MgScHf2N [P4/mmm]
functional: PET-MAD-S 1.6 (machine-learned potential)
K0: 113 GPa

Hf2AuC [R3m]
functional: GGA-PBEsol
K0: 169 GPa

BaWO4 (barium tungstate) [I41/amd]
functional: r²SCAN
K0: 58 GPa
measured: BaWO4 (scheelite, I41/a): bulk modulus 52 GPa (300 K, powder x-ray diffraction under pressure)

Au3VTe4 [P-43m]
functional: r²SCAN
K0: 30 GPa